Simulation summary

HSE12 gives Co3PtN (Pm-3m) a net spin moment of 1.23 μ_B/atom. r²SCAN predicts that MgHfZnGa (Pmmm) has a mean density of states in a window of roughly ±0.2 eV centred on EF of 0.316 states/eV per atom and a mean carrier speed at the Fermi energy of 6.636 10⁵ m/s. r²SCAN+D3(BJ) gives PSF3 (Pmn2_1) (at 1.5 GPa) a frequency of the lowest Γ-point optical mode (negative values denote imaginary frequencies) of 60.70 cm⁻¹. DD-r²SCANH predicts that Sr5Se4Te (I4/m) has a calculated bandgap of 3.63 eV. LC-ωPBE gives Rb2Cs2OBr2 (I4/mmm) a calculated bandgap of 6.53 eV. LDA predicts that Cd2MnI5Cl (Cm) has a maximum atom-resolved spin moment of 4.500 μ_B. r²SCAN predicts that Be2ZnSSe2 (Cmc2_1) has a formation energy of -0.97 eV atom⁻¹. HSE06 gives BaCu2O2 (I4_1/amd) a frequency of the lowest Γ-point optical mode (negative values denote imaginary frequencies) of 59.34 cm⁻¹. PET-OMat-S (machine-learned potential) predicts that ordered In0.5Ga0.5BN2 (I-42m) ([001] axis strained uniaxially by +0.8%) has a ΔE vs. the undeformed cell of 0.571 meV per atom and an axial stress under uniaxial loading (tensile positive) of 2.556 GPa. r²SCAN+D3(BJ)-ATM gives MgGeP2 (I-42d) (-2% biaxial strain in the (100) plane) a volume of 21.3 Å³/atom. BEEF-vdW predicts that Zr2SiAsTe2 (P-4m2) has a volume of 24.2 Å³/atom. PBEsol gives Cd4Zn3Se7 (R3m) a volume of 25.6 Å³/atom. LAK gives alpha-AgGaO2 a volume of 12.6 Å³/atom. When AgGaO2 (Pna21) is measured, the volume is 13.59 Å³/atom (293 K, diffraction). PBEsol gives Tl2AgIrCl6 (P-3m1) a C13 of 5.39 GPa, a C33 of 27.36 GPa, a C44 of 1.80 GPa, a Poisson's ratio νH in the Hill approximation of 0.340, a polycrystalline longitudinal sound velocity of 1.905 km s⁻¹ and a transverse wave speed cT in a polycrystalline solid of 0.938 km s⁻¹. LDA predicts that K2Li2PtO4 (C2/m) ([001] axis strained uniaxially by +1%) has a calculated smallest valence-to-conduction band gap at the same k-point of 1.394 eV. LDA predicts that Ba2TiSnS6 (Fm-3m) (remark: without LO-TO splitting) has a top zone-centre optical mode of 425 cm⁻¹.